According to HSE06, ScTiNbAu (P4mm) has an electronic density of states near the Fermi level (within about 0.2 eV) of 0.906 states/eV per atom.

At the r2SCAN+SOC level, antiperovskite Sc$_3$InN (-1.2% uniaxial strain along [110]) shows a calculated bandgap energy of 0.00 eV.

According to PBEsol, ordered In$_{0.5}$Ga$_{0.5}$S$_{0.5}$Te$_{0.5}$ (Pm) (-1% biaxial strain in the (001) plane) has a lowest optical phonon frequency at Γ (imaginary shown as negative) of 37.89 cm-1.

According to WC, ZnAl2O4 spinel (Fd-3m) has a volume of 9.5 A^3/atom. As measured, it has a volume of 9.44 Å³/atom (diffraction).